Calculated properties

rVV10 run on zinc-blende HgSe [F-43m] finished: TO phonon at Γ = 114 cm⁻¹ [expt.: zone-centre TO phonon = 121 cm⁻¹ (cubic)]
HSE06+D3 run on BiCdO2Cl [P21/m] finished: volume = 18.2 Å³ per atom [expt.: volume = 18.65 Å³/atom (293 K, diffraction)]
RPBE run on monoclinic CaV2O6 [C2/m] (remark: it relaxed far from the starting structure) finished: formation energy = -2.52 eV per atom [expt.: formation enthalpy = -2329 kJ/mol (298 K, Kubaschewski's thermochemical tables)]
r2SCAN+D3 run on antifluorite K2Se [Fm-3m] finished: computed least direct gap = 2.76 eV
PBEsol run on topaz-OH (Al2SiO4(OH)2) [Pnma] finished: computed least direct gap = 5.28 eV
r2SCANh run on bismuthinite (Bi2S3) [Pnma] (remark: the highest of several in any direction) finished: LO phonon at Γ = 314 cm⁻¹
B3LYP run on rhombohedral CsIO3 [R3m], on the r2SCAN structure finished: computed least direct gap = 4.69 eV [expt.: band gap = 4.2 eV (powder)]
QSGW with the vertex run on monoclinic Na2ZnGe2S6 [Cc], on the r2SCAN structure finished: computed least direct gap = 4.50 eV [expt.: band gap = 3.25 eV]
MACE-MPA-0 (a learned potential that was trained on PBE), at its own relaxed structure and not DFT's run on C15 GdRh2 finished: volume = 18.4 Å³ per atom
SCAN run on β-LiGaO2 finished: formation energy = -2.20 eV per atom
revTPSS run on Yb [Fm-3m] finished: volume = 32.0 Å³ per atom [expt.: Yb (P63/mmc): volume = 41.63 Å³/atom (diffraction)]
r2SCAN+D3 run on monoclinic Sm2Mn3Sb4S12 [C2/m] (remark: D3 may have made this false) finished: lattice constant a = 19.826 Å, lattice constant b = 3.846 Å, lattice constant c = 14.760 Å, cell angle β = 126.68 degrees
vdW-DF2 run on monoclinic Cu2GeS3 [Cc] finished: elastic constant C33 = 99.5 GPa, elastic constant C44 = 22.0 GPa, elastic constant C66 = 31.4 GPa
optB88-vdW run on orthorhombic perovskite SrPbO3 finished: computed band gap = 0.82 eV [expt.: band gap = 1.76 eV (optical)]
vdW-DF3-opt2 run on crednerite (CuMnO2) finished: volume = 11.4 Å³ per atom [expt.: volume = 11.38 Å³/atom (diffraction)]
AFQMC, under hydrostatic pressure run on chalcopyrite ZnSnP2 [I-42d], on the r2SCAN structure (remark: in a supercell of 8 atoms, carried to the infinite crystal by the RPA) finished: bulk modulus = 76 GPa [expt.: bulk modulus = 69.4 GPa (chalcopyrite, 298 K)]
optB88-vdW run on trigonal CaMg2Bi2 [P-3m1] finished: volume = 30.1 Å³ per atom [expt.: volume = 29.76 Å³/atom (diffraction)]
HSE06+D3 run on orthorhombic Ba2HgS5 [Pnma] finished: lattice constant a = 12.071 Å, lattice constant b = 8.488 Å, lattice constant c = 8.229 Å [expt.: a = 12.19, b = 8.677, c = 8.371 Å (293 K, diffraction, on the paper's own axes)]
r2SCAN, at 300 K with vibrations run on skutterudite LaRu4Sb12 finished: volume = 24.2 Å³ per atom
LDA run on body-centered orthorhombic BeH2 finished: bulk modulus = 32 GPa
r2SCAN0 run on orthorhombic perovskite NaOsO3 (remark: in its own antiferromagnetic order) finished: net magnetic moment = 0.00 μB per atom
SCAN run on orthorhombic Cs2Sb [Pnma] finished: lattice constant a = 16.334 Å, lattice constant b = 6.428 Å, lattice constant c = 11.220 Å [expt.: a = 15.985, b = 6.319, c = 10.995 Å (diffraction, on the paper's own axes)]
vdW-DF2 run on tellurantimony (Sb2Te3) finished: isotropic shear modulus = 12.5 GPa, isotropic Young's modulus = 31.2 GPa, isotropic Poisson's ratio = 0.248, elastic constant C11 = 53.9 GPa, elastic constant C12 = 13.8 GPa, elastic constant C13 = 12.2 GPa [expt.: shear modulus = 18 GPa (polycrystal, 300 K, resonant ultrasound), Young's modulus = 45 GPa (polycrystal, 300 K, resonant ultrasound)]
r2SCANh run on kagome Fe3Sn2 [R-3m] finished: formation energy = 0.07 eV per atom
RPBE run on hcp Ho [P63/mmc] (remark: 4f moments left out) finished: spin moment of Ho = 0.00 μB [expt.: ordered moment = 10 μB (hcp, for Ho, approximate)]
r2SCAN+D3 run on Ca(OH)2 [P-3m1] finished: bulk modulus = 43 GPa [expt.: bulk modulus = 32.2 GPa (single crystal, Brillouin scattering)]
PBE0 run on tetragonal BaCuSF [P4/nmm] finished: formation energy = -2.26 eV per atom
r2SCAN+D3 run on α-ThSi2-type LaSi2 finished: lattice constant a = 4.346 Å, lattice constant c = 13.633 Å [expt.: a = 4.31, c = 13.8 Å (β, α-ThSi2 type)]
PBE run on C15 NbCo2 finished: volume = 12.7 Å³ per atom [expt.: volume = 12.95 Å³/atom (diffraction)]
PBE+D3 run on wolframite InTaO4 [P2/c] finished: isotropic shear modulus = 69.4 GPa, isotropic Young's modulus = 184 GPa, isotropic Poisson's ratio = 0.323, elastic constant C11 = 248 GPa, elastic constant C12 = 144 GPa, elastic constant C13 = 142 GPa
PBE run on hexagonal Ce3Ga3Ge2O10S3 [P-62c] finished: net magnetic moment = 0.14 μB per atom
RPBE run on orthorhombic HgCl2 [Pnma] (remark: it relaxed far from the starting structure) finished: volume = 48.6 Å³ per atom [expt.: volume = 27.37 Å³/atom (diffraction)]